First-principles data

Task: estimate the HSE06@PBE result for CuPt-ordered InGaP2 (R3m) (-1.5% biaxial strain in the (0001) plane).
Answer: theoretical band gap 1.56 eV
In the lab, unstrained InGaP2 (R3m) shows a band gap of 1.8 eV (spontaneously ordered sample, approximate value).

Task: estimate the mBJ result for rhombohedral KAsF$_6$ (R$\bar{3}$) (-3% uniaxial deformation along [11$\bar{2}$0]).
Answer: theoretical band gap 7.95 eV

Q: What does GW (G0W0@PBEsol) give for trigonal ordered MoS$_{1.5}$Te$_{0.5}$ (P3m1)?
A: The theoretical band gap is 0.76 eV.

Task: estimate the DFT (PBE) result for rock-salt AgBr (at 2 GPa).
Answer: theoretical band gap 0.66 eV
As measured, AgBr (rock-salt, Fm-3m) at ambient pressure has a band gap of 2.7 eV.

Q: What does DFT (PBEsol) give for rhombohedral ordered RuGe$_{0.75}$Si$_{0.25}$ (R3) (remark: doubtful: the gap is so narrow that the bands may be crossed or inverted)?
A: The theoretical band gap is 0.14 eV.

Q: What does DFT (PBEsol) give for InGaAsSb (Cm)?
A: The theoretical band gap is 0.00 eV.

Task: estimate the DFT (PBE) result for LaYGa2O6 (P4/mmm) (on the lattice of LaYAl2O6).
Answer: theoretical band gap 3.06 eV

Task: estimate the PBE+D2 result for Zn2As3I (C2/c) (+1.5% uniaxial strain along [010]).
Answer: theoretical band gap 0.91 eV

Task: estimate the DFT (PBEsol) result for Ti$_2$AlC MAX phase (at 9 GPa).
Answer: theoretical band gap 0.00 eV
As measured, Ti2AlC (MAX phase, P63/mmc) at ambient pressure has a band gap of 0 eV (a metal, no gap).

Q: What does GLLB-SC give for cubic SrMgHfTiO$_6$ (F$\bar{4}$3m) (at 8 GPa)?
A: The theoretical band gap is 5.23 eV.

Task: estimate the HSE06@PBE result for an ultrathin sheet of ordered W$_{0.5}$Mo$_{0.5}$Se$_2$ (ε$_{biax}$ = +3% in plane).
Answer: theoretical band gap 1.58 eV

Q: What does hybrid DFT (HSE06) give for Li3BaGaTe4 (P-43m) (on the lattice of Li3SrGaTe4)?
A: The theoretical band gap is 2.36 eV.

Task: estimate the DFT (PBEsol) result for a sheet of C (+4% uniaxial strain in its plane, at right angles to a shortest lattice vector).
Answer: theoretical band gap 0.00 eV

Task: estimate the DFT (PBE) result for tetragonal Ba$_2$SnO$_4$ (I4/mmm) (in the Ba$_2$PbO$_4$ lattice).
Answer: theoretical band gap 2.09 eV

Task: estimate the DFT (PBEsol) result for tetragonal ZnO (P4$_2$/mnm).
Answer: theoretical band gap 0.69 eV
Measurements on ZnO (P63mc) find a band gap of 3.4 eV.

Q: What does DFT (PBE) give for monoclinic ordered Sn$_{0.25}$Si$_{0.75}$O$_2$ (C2) (under biaxial strain of +2% in the (001) plane, other dimensions fixed)?
A: The theoretical band gap is 3.39 eV.

Task: estimate the DFT (PBEsol) result for HfSiO4 (I41/amd) (+3.6% uniaxial strain along [100], other dimensions held).
Answer: theoretical band gap 4.97 eV
Measurements on unstrained HfSiO4 (amorphous) find a band gap of 6.0 eV.

Q: What does DFT-LDA give for orthorhombic Ce (Cmcm)?
A: The theoretical band gap is 0.00 eV.
Measurements on Ce (γ, cubic) find a band gap of 0 eV (metallic, no gap).

Q: What does DFT-LDA give for monoclinic PdAg$_2$Cu$_3$Sn$_2$ (Pm) (-2.4% uniaxial deformation along [100])?
A: The theoretical band gap is 0.00 eV.

Task: estimate the PBE0@PBE result for trigonal GaBiO$_4$ (P3$_1$21).
Answer: theoretical band gap 3.11 eV

Task: estimate the DFT (r2SCAN) result for orthorhombic ordered Hf$_{0.25}$Zr$_{0.75}$Se$_2$ (Amm2).
Answer: theoretical band gap 0.70 eV

Task: estimate the HSE06@PBE result for monoclinic ordered Sn$_{0.5}$Si$_{0.5}$O$_2$ (Pc) ((001)-plane biaxial strain: -1%).
Answer: theoretical band gap 4.49 eV

Task: estimate the B3LYP result for rhombohedral ordered Cd$_{0.5}$Zn$_{0.5}$O (R3m) (+1% uniaxial deformation along [0001]).
Answer: theoretical band gap 1.68 eV

Q: What does PBE+SOC give for tetragonal GeBi$_2$Se$_2$Te$_2$ (I$\bar{4}$m2)?
A: The theoretical band gap is 0.00 eV.

Q: What does DFT (r2SCAN) give for cubic AlN (F$\bar{4}$3m)?
A: The theoretical band gap is 3.94 eV.
When it is measured, the band gap is 5.34 eV (zinc blende, indirect).

Task: estimate the DFT (r2SCAN) result for tetragonal In$_3$Na$_5$O$_4$ (I4/mmm).
Answer: theoretical band gap 0.00 eV

Task: estimate the DFT (PBEsol) result for trigonal ordered Mg$_{0.5}$Zn$_{0.5}$O (P$\bar{3}$m1).
Answer: theoretical band gap 1.92 eV
In experiments on Mg0.5Zn0.5O (alloy, P63mc), the band gap is 4.5 eV (film).

Task: estimate the revPBE result for TlI (F-43m).
Answer: theoretical band gap 2.81 eV
When TlI (Cmcm) is measured, the band gap is 2.8 eV.

Q: What does hybrid DFT (HSE06) give for trigonal HfSSe (P3m1)?
A: The theoretical band gap is 1.24 eV.

Q: What does hybrid DFT (HSE06) give for tetragonal NaInRe$_2$O$_8$ (I$\bar{4}$)?
A: The theoretical band gap is 2.27 eV.

Task: estimate the DFT (PBE) result for orthorhombic Pb$_3$CdSn$_2$Te$_6$ (Amm2) ((100)-plane biaxial strain: -3%).
Answer: theoretical band gap 0.00 eV

Q: What does hybrid DFT (HSE06) give for gamma-AgI ((001)-plane biaxial strain: -3%)?
A: The theoretical band gap is 2.46 eV.
Experimentally, unstrained AgI (zincblende, F-43m) has a band gap of 2.8 eV.